First-principles data

According to DFT (r2SCAN), Cu2 In1 O6 Sc1 Se2 Sr4 (P21/m) has a calculated density of 5.58 g/cm³, a formation energy ΔEcp relative to the most competing phases of 11 meV per atom and a cohesive energy of 5.08 eV atom⁻¹.

According to DFT (r2SCAN), As1 Ga1 (P42/mnm) has a calculated density of 5.00 g/cm³, a formation energy ΔEcp relative to the most competing phases of 85 meV per atom and a cohesive energy of 3.22 eV atom⁻¹. Measurements on As1 Ga1 (F-43m) find a density of 5.32 g/cm³ (semi-insulating) and a cohesive energy of 3.34 eV per atom (with the zero-point energy taken out).

At the DFT (r2SCAN) level, LiF (P63/mmc) shows a calculated density of 2.70 g/cm³, a formation energy ΔEcp relative to the most competing phases of 23 meV per atom and a cohesive energy of 4.38 eV atom⁻¹. As measured, LiF (Fm-3m) has a cohesive energy of 850 kJ/mol. As measured, LiF (rock-salt, Fm-3m) has a density of 2.6 g/cm³.

According to DFT (r2SCAN), Ag1 La2 O2 P1 (C2/m) has a calculated density of 5.51 g/cm³, a formation energy ΔEcp relative to the most competing phases of 128 meV per atom and a cohesive energy of 5.66 eV atom⁻¹.